First-principles data

| Formula | Space group | Case | Method | Remark | Result | measured |
|---|---|---|---|---|---|---|
| PtCoAl | P3m1 | - | PET-OMat-S (machine-learned potential) | without LO-TO splitting | ω_max(Γ) 344 cm⁻¹ | - |
| SrFeO2 | P4/mmm | antiferromagnetic order between adjacent (110) planes | WC | doubtful | N(E) within ~0.4 eV of E_F 0.398 states/eV per atom | - |
| WMo2VS8 | P3m1 | uniaxial [11-20] strain of +1% | PBE+D3(BJ) | - | mean ε_trans -0.180 % | - |
| TaAs (tantalum arsenide) | I41md | (001) biaxial strain, ε = -1% | GGA-PBEsol | - | out-of-plane strain ε_⊥ for the (001) orientation 1.085 % | - |
| Hf2Nb2Mo2C5 | Cm | (001) biaxial strain, ε = -1.6% | GGA-PBEsol | - | N(E) within ~0.4 eV of E_F 0.346 states/eV per atom; energy relative to the unstrained structure 9.863 meV/atom; ⟨σ_∥⟩ (tension positive) -8.274 GPa | - |
| hexagonal zinc sulphide | - | -3.6% strain along the [11-20] axis, no transverse cell relaxation | PBEsol+D3(BJ) | - | average electron effective mass 0.18 m_e | unstrained ZnS (P63mc): electron mass = 0.28 m_e (experimental value quoted from Madelung's 1992 compilation) |
| BiSb3Se4Te2 | Pm | (001) biaxial strain, ε = -3% | PBE+D3 | - | average volume per atom 29.4 Å3/atom | - |
| Pt2Al3 | P-3m1 | - | PW91 | - | N(E) within ~0.2 eV of E_F 0.177 states/eV per atom | - |